We ran DFT-r2SCAN on Ba2MnSeO6 (P4/mmm, No. 123) (remark: not the ground state) and found that its DOS within ~0.2 eV of EF is 0.107 states/eV per atom, its spin polarisation in the vicinity of the Fermi level is 37.40 % and its maximum site-projected spin moment is 3.069 μB.
When Pd6Cu2B (Fm-3m) (+2% biaxial strain in the (001) plane) is calculated with DFT (LDA), the DOS within ~0.2 eV of EF is 0.623 states/eV per atom.
We ran DFT-PBEsol on In2SnN (P6_3/mmc, No. 194) and found that its DOS within ~0.2 eV of EF is 0.460 states/eV per atom.
We ran DFT-PBEsol on CuFeBi (P4/nmm, No. 129) (under uniaxial strain of +1.6% in the [001] direction) and found that its DOS within ~0.2 eV of EF is 0.404 states/eV per atom, its spin polarisation in the vicinity of the Fermi level is -7.80 %, its maximum site-projected spin moment is 2.485 μB, its mL (most magnetic element) is 0.116 μB, its E(ε) − E(0) is 0.890 meV per atom and its uniaxial tensile stress (negative in compression) is 1.151 GPa.
When Zr2VCu3 (P4/mmm, No. 123) is calculated with DFT-r2SCAN (remark: doubtful: the cells may be in different spin or electronic states, so their differences needn't come from the stated change), the DOS within ~0.2 eV of EF is 1.060 states/eV per atom.
When Ag7Al (Fmmm, No. 69) ([010]–[100] shear strain: +4.5%) is calculated with DFT-PBEsol, the DOS within ~0.2 eV of EF is 0.282 states/eV per atom, the E(ε) − E(0) is 5.551 meV per atom and the shear stress is 2.489 GPa.
When Ir3GaGe2 (P6/mmm) is calculated with DFT-PBEsol, the DOS within ~0.2 eV of EF is 0.463 states/eV per atom, the GH is 83.79 GPa, the modulus of elasticity (Hill average) is 220.6 GPa, the second-order elastic constant C11 is 313.5 GPa, the second-order elastic constant C12 is 151.5 GPa and the second-order elastic constant C13 is 133.5 GPa.
We ran DFT (LDA) on ZnFe2Se4 (C2/m, No. 12) and found that its DOS within ~0.2 eV of EF is 0.637 states/eV per atom, its spin polarisation in the vicinity of the Fermi level is -13.94 % and its maximum site-projected spin moment is 1.221 μB.
We ran DFT-r2SCAN on Sc3BiSe2 (Immm, No. 71) and found that its DOS within ~0.2 eV of EF is 0.548 states/eV per atom.
When Cr3Nb7 (C2/m, No. 12) is calculated with DFT-HSE06, the DOS within ~0.2 eV of EF is 0.739 states/eV per atom.
When SrNiHgGa2 (P4/mmm, No. 123) is calculated with DFT-r2SCAN, the DOS within ~0.2 eV of EF is 0.523 states/eV per atom.
When UPd2Al3 (P6/mmm) is measured, the ordered moment is 0.85 μB (hexagonal, for U). We ran DFT-r2SCAN on UPd2Al3 (P6/mmm, No. 191) (remark: not the ground state) and found that its DOS within ~0.2 eV of EF is 0.714 states/eV per atom, its spin polarisation in the vicinity of the Fermi level is 48.12 % and its maximum site-projected spin moment is 2.217 μB.
When NdCuCoP2 (I-4m2) is calculated with PBEsol+SOC, the DOS within ~0.2 eV of EF is 1.507 states/eV per atom, the maximum site-projected spin moment is 2.909 μB and the maximum magnitude of the site-projected orbital moment is 2.290 μB.
We ran OFR2 on In3GaN2As2 (Pmm2, No. 25) and found that its DOS within ~0.2 eV of EF is 0.152 states/eV per atom.
We ran LAK on Ti3Mo (Cmcm) (remark: doubtful: the average over energy may be far from the value at the Fermi level itself, and can even change the other way) and found that its DOS within ~0.2 eV of EF is 1.261 states/eV per atom.
We ran PBEsol+SOC on Zn2V2Se3S3 (Pm, No. 6) and found that its DOS within ~0.2 eV of EF is 0.512 states/eV per atom, its maximum site-projected spin moment is 1.285 μB and its maximum magnitude of the site-projected orbital moment is 0.025 μB.
We ran DFT-HSE06 on MgLa2Li3Al4 (P-4m2, No. 115) (with the lattice vectors of MgLa2Zn3Al4) and found that its DOS within ~0.2 eV of EF is 0.651 states/eV per atom.
When Ba6MgAu (I4/mmm, No. 139) is calculated with MS-B86bl, the DOS within ~0.2 eV of EF is 1.169 states/eV per atom.
When Hf2ZrVN4 (Pmmm, No. 47) (at p = 3 GPa) is calculated with DFT-PBEsol (remark: doubtful: the run may have ended in a false, metastable or unconverged electronic or spin state), the DOS within ~0.2 eV of EF is 0.483 states/eV per atom and the maximum site-projected spin moment is 0.000 μB.
We ran DFT-PBEsol on Pt5Zn (P4/mmm, No. 123) and found that its DOS within ~0.2 eV of EF is 1.257 states/eV per atom, its GH is 68.82 GPa, its modulus of elasticity (Hill average) is 189.5 GPa, its second-order elastic constant C11 is 402.4 GPa, its second-order elastic constant C12 is 162.0 GPa and its second-order elastic constant C13 is 217.8 GPa.
We ran SCAN on MgLaNi2Sb2 (P-3m1, No. 164) (with the lattice vectors of MgLaNi2As2) and found that its DOS within ~0.2 eV of EF is 0.442 states/eV per atom.
We ran r2SCAN+rVV10 on ZrSi (Cmmm) and found that its DOS within ~0.2 eV of EF is 0.408 states/eV per atom and its ⟨vF⟩ is 4.745 10⁵ m/s.
We ran rVV10 on HfPt2Se5Te (P3m1, No. 156) (-0.75% biaxial strain parallel to (0001)) and found that its DOS within ~0.2 eV of EF is 0.170 states/eV per atom, its E(ε) − E(0) is 1.182 meV per atom and its mean in-plane normal stress in the tension-positive convention is -1.061 GPa.
We ran optB88-vdW on Sr2HfNbS6 (P4/mmm, No. 123) and found that its DOS within ~0.2 eV of EF is 0.235 states/eV per atom.
We ran DFT-PBEsol on MnFe5In4 (P4/mmm, No. 123) and found that its DOS within ~0.2 eV of EF is 1.172 states/eV per atom, its spin polarisation in the vicinity of the Fermi level is -50.74 %, its maximum site-projected spin moment is 2.140 μB, its K_MCA (> 0 for an easy axis) is -0.928 MJ/m³ and its mL (most magnetic element) is 0.080 μB.
We ran DFT-r2SCAN on Ti3Co3GeSi2 (P-6, No. 174) (under uniaxial strain of +3% in the [0001] direction) and found that its DOS within ~0.2 eV of EF is 0.608 states/eV per atom, its E(ε) − E(0) is 7.568 meV per atom and its uniaxial tensile stress (negative in compression) is 6.629 GPa.
Experiment gives NaMnAs (P4/nmm) an ordered moment of 4.01 μB (for Mn, at 14 K, by neutron diffraction). We ran rev-vdW-DF2+SOC on NaMnAs (P4/nmm, No. 129) (remark: not the ground state) and found that its DOS within ~0.2 eV of EF is 0.619 states/eV per atom, its maximum site-projected spin moment is 1.745 μB and its maximum magnitude of the site-projected orbital moment is 0.030 μB.
When ZrVNi2Ge4 (P4mm) is calculated with DFT-PBEsol, the DOS within ~0.2 eV of EF is 0.766 states/eV per atom, the spin polarisation in the vicinity of the Fermi level is -5.13 % and the maximum site-projected spin moment is 0.248 μB.
When Pd2CuSn (P4/mmm, No. 123) (at p = 4 GPa) is calculated with optPBE-vdW, the DOS within ~0.2 eV of EF is 0.417 states/eV per atom and the ⟨vF⟩ is 6.627 10⁵ m/s.
We ran DFT-r2SCAN on V3Si2C2N3 (R3m) (remark: doubtful: the average over energy may be far from the value at the Fermi level itself, and can even change the other way) and found that its DOS within ~0.2 eV of EF is 0.373 states/eV per atom.
When W3CrB4 (Imm2, No. 44) is calculated with MS-B86bl, the DOS within ~0.2 eV of EF is 0.396 states/eV per atom.
When S (sulphur) (I4/mmm, No. 139) is calculated with OFR2, the DOS within ~0.2 eV of EF is 0.335 states/eV per atom and the ⟨vF⟩ is 8.576 10⁵ m/s.